cubic GaAs, at 0.5 GPa by GFN1-xTB (tight binding) → cell volume per atom 23.9 Å³/atom; vs experimental value: GaAs (F-43m) at ambient pressure: volume = 22.59 Å³/atom (diffraction)
cubic Mg<sub>2</sub>Ge by DFT-PBEsol → cell volume per atom 21.5 Å³/atom
zinc-blende InP (F-43m), -1.5% uniaxial strain along [001] by Vashishta (force field) → cell volume per atom 25.2 Å³/atom; vs experimental value: unstrained InP (F-43m): volume = 25.41 Å³/atom (diffraction)
LiScS2 (R-3m), at 2 GPa by DFT-PBEsol → cell volume per atom 16.8 Å³/atom
B1 TiC by DFT-PBE → cell volume per atom 10.2 Å³/atom; vs experimental value: volume = 10.13 Å³/atom (diffraction)
GaAlSb2 (P-4m2) by TPSS → cell volume per atom 29.7 Å³/atom
antifluorite Rb2S (Fm-3m) by PET-OMAD-S (machine-learned potential) → cell volume per atom 37.6 Å³/atom; vs experimental value: volume = 37.31 Å³/atom (diffraction)
Li8TeO3 (Pm-3m) by DFT-PBEsol → cell volume per atom 11.4 Å³/atom
Sr<sub>2</sub>ZnN<sub>2</sub> (I4/mmm, No. 139) by DFT-PBEsol → cell volume per atom 18.6 Å³/atom; vs experimental value: volume = 19.24 Å³/atom (diffraction)
AlGaN2 (R-3m) by DFT (LDA) → cell volume per atom 8.7 Å³/atom
ordered Ta<sub>0.5</sub>Nb<sub>0.5</sub>P (P4/mmm, No. 123) by MACE-MPA-0 (machine-learned potential) → cell volume per atom 15.0 Å³/atom
alpha-Ta<sub>2</sub>C (P-3m1, No. 164) by MACE-MPA-0 (machine-learned potential) → cell volume per atom 13.8 Å³/atom; vs experimental value: volume = 13.77 Å³/atom (293 K, diffraction)